DFT results

BAl3P2As2 (P3m1), neutral v_P (next to 4 Al), 32-atom supercell by DFT-PBEsol (remark: doubtful: the moment doesn't fit the electron count, so bands are partly filled on this k-mesh) => net spin magnetic moment per cell 0.733 Bohr magnetons, largest atomic spin magnetic moment 0.041 Bohr magnetons
bct C (101) (I4/mmm), 4.3-Å-thick slab passivated with hydrogen by DFT-HSE06 => calculated band gap 3.48 eV; vs experiment: C (diamond, Fd-3m): band gap 5.47 eV (undoped)
ordered TlGaS0.5Se1.5 (P3m1) by PBE+D3(BJ) => V/N 27.0 A^3/atom
NbCrAlC (11-20) (P-6m2), 7.4 Å thick layer by DFT-r2SCAN (remark: doubtful) => work function 3.79 eV
AgScS2 (R3m), neutral S vacancy (4-fold site), 28-atom cell, from the pure elements by MS2 (remark: doubtful: it includes the strain energy of another functional's geometry) => energy of formation 3.11 eV
ordered Cd0.5Hg0.5S, film, in (11-20) orientation,, thickness of about 8 Å, with substitution of the outermost S by Te by DFT-HSE06 => calculated min. direct gap 2.252 eV
Cd3Hg3Se2STe3 (Cm) by PET-OMat-S (machine-learned potential) => B_0 39 GPa
AuGa, film, in (001) orientation,, around 13 Å in thickness by DFT-PBE => lattice parameter along the a axis 3.715 angstrom, lattice parameter b 6.180 angstrom, average nearest-neighbor distance 2.651 angstrom, distance between the outermost atomic planes 11.70 angstrom
TiWAl6 (P4/mmm) by DFT-PBE => lattice parameter along the a axis 3.820 angstrom, c 8.461 angstrom
HfOS (P2_13) by HSE06@PBE => calculated band gap 4.10 eV
Cs2SrV4O12 (P4/mmm) by DFT-PBE => lattice parameter along the a axis 8.019 angstrom, c 5.672 angstrom; vs experiment: a = 7.918, c = 5.578 Å (diffraction)
TiZrCN (P4mm), V substituting for Zr (next to 5 C and 1 N), 25% V by DFT-r2SCAN => DOS within ~0.4 eV of E_F 0.316 states/eV per atom
YScN2 (P4/mmm) by PET-MAD-S 1.6 (machine-learned potential) => Voigt–Reuss–Hill shear modulus 135.8 GPa, Young's modulus (Voigt–Reuss–Hill average) 318.2 GPa, C11 338.7 GPa, C12 74.99 GPa, C13 70.04 GPa, C33 346.9 GPa
NbWS3Te (Pmm2) by AM05 => DOS within ~0.4 eV of E_F 0.455 states/eV per atom
GeO2 (I4_1/amd) by DFT-PBEsol => mean high-frequency relative permittivity 4.039, long-wavelength refractive index n_∞ averaged over polarisation directions 2.010, birefringence (n_e − n_o) 0.013; vs experiment: GeO2 (P42/mnm): electronic permittivity 4.1 (in the basal plane); GeO2 (hexagonal, P3121): size of the birefringence 0.04; GeO2 (quartz, P3121): refractive index 1.735
ThCd2 (P6/mmm) by DFT-r2SCAN => V/N 25.5 A^3/atom
TiPtSe4 (P-3m1), neutral v_Se (next to 3 Pt), 24-atom supercell by PBE+D3(BJ) => DOS within ~0.4 eV of E_F 0.385 states/eV per atom
Zn3Al5 (P2/m), Ga_Zn (next to 8 Al and 4 Zn), 1 in every 12 substituted by DFT-r2SCAN (remark: doubtful) => ΔE_sub 0.11 eV
RuCoNi2Si8 (P2/m), Cu substituting for Ni (site 2 of 2), 1 in 4 by DFT-PBE => DOS within ~0.4 eV of E_F 0.277 states/eV per atom
In5Sb4Bi (100) (Imm2), 7.0 Å thick layer by AM05 => ionization energy 4.33 eV
Na2In3Sn3 (Pmmm) by PET-OMat-S (machine-learned potential) => V/N 26.6 A^3/atom
CoAs (Pnma), Ga_As, 1 in every 16 substituted by r2SCAN+rVV10 (remark: doubtful: the average over energy may be far from the value at the Fermi level itself, and can even change the other way) => DOS spin polarization near E_F 21.63 %
MoSi2, (001) film, about 8 Å thick by DFT (LDA) => lattice parameter along the a axis 3.176 angstrom, average nearest-neighbor distance 2.508 angstrom, distance between the outermost atomic planes 6.229 angstrom
La3Pt2 (R-3) by rSCAN => DOS within ~0.4 eV of E_F 0.918 states/eV per atom